Simulation summary

We ran SOGGA11-X on In2Al6AsPSb6 (Cm) and found that its calculated bandgap energy is 2.3 eV. We ran r²SCAN+D3(BJ) on C14H14B2N2O12Pt (P-1) and found that its mean atomic volume is 10 A^3/atom. Experiment gives it a volume of 10.03 Å³/atom (173 K, diffraction). We ran r2SCAN on D03-ordered AlFe₃ (biaxially strained by -1% in the (111) plane) and found that its total magnetic moment per atom is 1.8 Bohr magnetons per atom. In experiments on unstrained AlFe3 (Fm-3m), the saturation moment per atom is 1.3 μB. We ran HSE12s on SnGe₉Si₂ (P4̄m2) and found that its calculated bandgap energy is 0.6 eV. We ran SevenNet-0 (machine-learned potential) on RuSr₂LiO₆ (I4/m) and found that its mean atomic volume is 12 A^3/atom. When NiNbTa (Fmmm) is calculated with rev-vdW-DF2, the calculated bandgap energy is 0.0 eV. When CaAsP (Pna21) is calculated with r2SCAN, the mean atomic volume is 29 A^3/atom. When Ni₄Co₃Fe₃ (P3m1) is calculated with MACE-MPA-0 (machine-learned potential), the mean atomic volume is 11 A^3/atom.